ordered In0.5Ga0.5P (P3m1, trigonal)
functional: r²SCAN
calculated widest band gap in the vicinity of the Fermi level: 1.032 eV
calculated energy of the lowest unoccupied state relative to the highest occupied state: 1.032 eV
experiment: In0.5Ga0.5P (alloy, F-43m): band gap 1.9 eV (295 K)

Ba2SrTi3O9 (P4mm, tetragonal), Ni_{Ti} defect (site 1 of 3), sublattice concentration 1/6
functional: r2SCAN0
remark: doubtful
calculated widest band gap in the vicinity of the Fermi level: 2.084 eV

zinc(II) sulfide (ZnS) (Cm, monoclinic), V_{Zn} (q = 0) defect (site 1 of 5), 30-atom supercell
functional: DFT-LDA
calculated widest band gap in the vicinity of the Fermi level: 1.836 eV
calculated energy of the lowest unoccupied state relative to the highest occupied state: 0.000 eV
experiment: undoped ZnS (zincblende, F-43m): band gap 3.68 eV (300 K)

NaCuSe (P4/nmm, tetragonal), Xe_{i} (q = 0) defect, 24-atom supercell
functional: HSE
calculated widest band gap in the vicinity of the Fermi level: 0.767 eV
calculated energy of the lowest unoccupied state relative to the highest occupied state: 0.767 eV

β-silicon carbide, Sn_{Si} defect, sublattice concentration 1/16
functional: GGA-PBE
calculated widest band gap in the vicinity of the Fermi level: 1.409 eV
calculated energy of the lowest unoccupied state relative to the highest occupied state: 1.409 eV
experiment: undoped SiC (3C, F-43m): band gap 2.36 eV (300 K)

scheelite SrWO4 (I41/a)
functional: HSEsol
calculated widest band gap in the vicinity of the Fermi level: 5.899 eV
calculated energy of the lowest unoccupied state relative to the highest occupied state: 5.899 eV

CdZn3Sn2O8 (Imm2), neutral O vacancy (next to 1 Cd, 1 Sn and 2 Zn), 28-atom cell
functional: GGA-PBEsol
calculated widest band gap in the vicinity of the Fermi level: 0.738 eV
calculated energy of the lowest unoccupied state relative to the highest occupied state: 0.738 eV

KNa2BN2 (I4/mmm, tetragonal), Zn_{Na} defect, sublattice concentration 1/10
functional: r²SCAN
calculated widest band gap in the vicinity of the Fermi level: 2.192 eV
calculated energy of the lowest unoccupied state relative to the highest occupied state: 0.000 eV

ordered Ge0.5Si2.5N4 (I-4, tetragonal), Ge_{Si} (q = 0) defect (site 2 of 2), 28-atom supercell
functional: HSE06@PBE
calculated widest band gap in the vicinity of the Fermi level: 5.072 eV
calculated energy of the lowest unoccupied state relative to the highest occupied state: 5.072 eV

Cd2PCl (R3m, rhombohedral), V_{Cl} (q = 0) defect, 28-atom supercell
functional: PBE+D3
calculated widest band gap in the vicinity of the Fermi level: 0.404 eV
calculated energy of the lowest unoccupied state relative to the highest occupied state: 0.000 eV

AlGa2As3 (I-4m2, tetragonal), Ga_{Al} (q = 0) defect, 54-atom supercell
functional: HSEsol
calculated widest band gap in the vicinity of the Fermi level: 1.420 eV
calculated energy of the lowest unoccupied state relative to the highest occupied state: 1.420 eV

ordered Ga0.5Al1.5O3 (R3, rhombohedral), Pb_{Ga} defect, sublattice concentration 1/4
functional: HSE
calculated widest band gap in the vicinity of the Fermi level: 2.265 eV
calculated energy of the lowest unoccupied state relative to the highest occupied state: 1.163 eV
total spin moment per cell: 0.988 μ_B
maximum site-projected spin moment: 0.249 μ_B
experiment: Ga0.5Al1.5O3 (alloy, R-3c): band gap 7.88 eV (film, XPS energy-loss onset)

ordered Sn0.25Si0.75C (P3m1, trigonal), Sn_{Si} (q = 0) defect (site 1 of 3), 32-atom supercell
functional: r²SCAN
calculated widest band gap in the vicinity of the Fermi level: 1.326 eV
calculated energy of the lowest unoccupied state relative to the highest occupied state: 1.326 eV

ordered Ga0.5Al0.5Sb0.25P0.25As0.5 (Fmm2, orthorhombic), V_{Ga} (q = 0) defect, 32-atom supercell
functional: HSE
remark: doubtful
calculated widest band gap in the vicinity of the Fermi level: 1.106 eV
total spin moment per cell: 0.252 μ_B
maximum site-projected spin moment: 0.060 μ_B

InGaAlN3 (P3m1)
functional: HSEsol
calculated widest band gap in the vicinity of the Fermi level: 1.950 eV
calculated energy of the lowest unoccupied state relative to the highest occupied state: 1.950 eV

rhombohedral aluminium carbide, V_{C} (q = 0) defect (5-fold site), 28-atom supercell
functional: revPBE+D3(BJ)
calculated widest band gap in the vicinity of the Fermi level: 1.106 eV
calculated energy of the lowest unoccupied state relative to the highest occupied state: 0.140 eV
experiment: undoped Al4C3 (R-3m): band gap 2.3 eV (single crystal, optical absorption)

In5AlP6 (Pm), Cd substituting for In (site 2 of 5), 1 in 10
functional: GGA-PBE
calculated widest band gap in the vicinity of the Fermi level: 0.702 eV
calculated energy of the lowest unoccupied state relative to the highest occupied state: 0.000 eV

ordered GeS1.5Se0.5, As_{Se} defect in a sheet, sublattice concentration 1/6
functional: PBE+D3
calculated widest band gap in the vicinity of the Fermi level: 0.300 eV
calculated energy of the lowest unoccupied state relative to the highest occupied state: 0.000 eV

ThHf2O6 (P-31m, trigonal), Li_{i} (q = 0) defect, 27-atom supercell
functional: r²SCAN
calculated widest band gap in the vicinity of the Fermi level: 5.092 eV
calculated energy of the lowest unoccupied state relative to the highest occupied state: 0.000 eV

K2H4PN (Pm), Ba substituting for K (14-fold site), 1 in 8
functional: GGA-PBE
calculated widest band gap in the vicinity of the Fermi level: 1.863 eV
calculated energy of the lowest unoccupied state relative to the highest occupied state: 0.000 eV

aluminium sulphide (Al2S3) (Cc, monoclinic), V_{Al} (q = 0) defect (site 2 of 2), 30-atom supercell
functional: GGA-PBE
calculated widest band gap in the vicinity of the Fermi level: 2.445 eV
calculated energy of the lowest unoccupied state relative to the highest occupied state: 0.000 eV
experiment: undoped Al2S3 (P61): band gap 4.1 eV

Y2TeO6 (R-3, rhombohedral)
functional: r2SCANh
calculated widest band gap in the vicinity of the Fermi level: 4.534 eV
calculated energy of the lowest unoccupied state relative to the highest occupied state: 4.534 eV

PbSn3O4, isolated sheet
functional: GGA-PBEsol
calculated widest band gap in the vicinity of the Fermi level: 2.739 eV
calculated energy of the lowest unoccupied state relative to the highest occupied state: 2.739 eV

Cs2AgBiBr6 (Fm-3m)
functional: HSE06@PBE
calculated widest band gap in the vicinity of the Fermi level: 2.048 eV
calculated energy of the lowest unoccupied state relative to the highest occupied state: 2.048 eV
experiment: band gap 2.19 eV (double perovskite)